First-principles data

## orthorhombic ErBiW<sub>2</sub>O<sub>9</sub> [Pnma], using the r²SCAN-relaxed structure
G₀W₀@r2SCAN results
remark: 4f levels left out
calculated band gap E<sub>g</sub>: 4.73 eV

## spinel tin nitride
r²SCAN results
atomic volume: 13.2 Å³ per atom

## orthorhombic lithium cesium sulfate [Pnma]
SCAN results
atomic volume: 15.9 Å³ per atom
lab value: volume 16.19 Å³/atom (diffraction)

## orthorhombic Cd<sub>4</sub>P<sub>2</sub>I<sub>3</sub> [Pbca]
rVV10 results
lattice constant a: 12.825 Å
lattice constant b: 13.101 Å
unit-cell parameter c: 12.896 Å
lab value: a = 12.654, b = 12.89, c = 12.725 Å (diffraction, on the paper's own axes)